Simulation summary

- MgCd3Sn2O8 in Pm, neutral O interstitial, 56-atom cell, from the pure elements: r²SCAN formation enthalpy 1.53 eV
- tetragonal CuSrGe in #129, Ni_Cu defect, substitution level 1/8: r2SCAN-L density of states within about 0.4 eV of the Fermi energy 0.560 states/eV per atom
- tetragonal SnV in #139: PBEsol ΔEf -0.08 eV per atom
- orthorhombic CdZn2O3 (100) in #36, 10.1 Å thin film: PBEsol surface energy σ 1.02 J m-2
- orthorhombic TiGeO4 in #47, N_O defect (next to 3 Ge), N doping level: 12.5%: r²SCAN net magnetic moment of the simulation cell (spin only) 1 μ_B, highest spin magnetic moment among all atomic sites 0.732 μ_B
- monoclinic Sc6CN2 (100) in #12, 13.7 Å thin film: r²SCAN density of states within about 0.2 eV of the Fermi energy 0.667 states/eV per atom
- monoclinic TcRb2Br2I4 (001) in #12, 12.6 Å thin film: r²SCAN (remark: doubtful: a label or description may not fit the structure that was computed) workfunction 5.35 eV
- rhombohedral ZrLa2CaO6 (11-20) in #148, 11.9 Å thin film: HISS+SOC E_vac − E_CBM 1.32 eV
- monoclinic BiInAu in #12, Sn_Bi defect, substitution level 1/8: r²SCAN density of states within about 0.4 eV of the Fermi energy 0.361 states/eV per atom
- hexagonal Co6TaSi6 (10-11) in #191, 3.6 Å thin film: r²SCAN workfunction 4.90 eV
- rhombohedral In5N3As2 (11-20) in #166, 5.2 Å thin film: r²SCAN E_vac − E_CBM 3.94 eV
- PtCu3 in I4/mmm, (100) surface, 7.4 Å film: r²SCAN surface energy σ 1.85 J m-2
- VPO5 in P4/nmm: rVV10 atomic volume 11.8 A^3/atom [measured: VPO5 (Pnma): volume = 11.87 Å³/atom (diffraction)]
- TaNbAu4 in Cmmm: HSE06 density of states within about 0.4 eV of the Fermi energy 0.220 states/eV per atom, mixing energy relative to NbAu2 and TaAu2 in the P6/mmm structure -6.366 meV per atom
- Nb3SnS6 in P6322, V substituting for Nb (site 2 of 2), 1 in 12: r²SCAN lattice parameter a 5.812 Å, lattice constant c 14.45 Å, mean dopant-site bond length (CN = 6) 2.403 Å, per-atom volume change ΔV/V0 -0.742 %
- tetragonal Mn2ZrP2 in #139: MACE-MPA-0 (machine-learned potential) (remark: doubtful: it relaxed to a cell whose proportions differ from the given one's by over 8%) ΔEf -0.89 eV per atom
- monoclinic Al3Ru6NbTi2 in #12, V_Ru⁰ defect (next to 4 Al, 1 Nb and 3 Ti), 24-atom supercell, elemental reference states: optB88-vdW (remark: doubtful: it includes the strain energy of another functional's geometry) formation enthalpy 2.25 eV
- orthorhombic Al3Cu2Sr in #63, V_Cu⁰ defect, 24-atom supercell, elemental reference states: MACE-MPA-0 (machine-learned potential) formation enthalpy 1.26 eV
- Ta5Rh in P4/mmm, Mn substituting for Ta (site 2 of 3), 1 in 20: PBEsol energy of substitution 0.73 eV
- tetragonal nickel(II) antimonate (100) in #136, 4.7 Å thin film: PBEsol+DMFT largest screened d-shell local moment in the paramagnetic phase 1.888 μ_B, largest instantaneous d-electron local moment 1.922 μ_B
- HfTi5N5 in C2/m: SevenNet-l3i5 (machine-learned potential) ΔEf -1.67 eV per atom
- orthorhombic Al9Nb2Ti in #69, V_Nb⁰ defect, supercell of 36 atoms: r²SCAN density of states within about 0.4 eV of the Fermi energy 0.302 states/eV per atom
- PdGeTe in P213, neutral Ge-on-Pd antisite, 24-atom cell, from the pure elements: r2SCAN+SOC (remark: doubtful: it includes the strain energy of another functional's geometry) formation enthalpy 1.42 eV
- FePt2Ni8, (100) film, about 12 Å thick (on the ordered crystal's own axes): HSE12s (remark: doubtful) workfunction 4.28 eV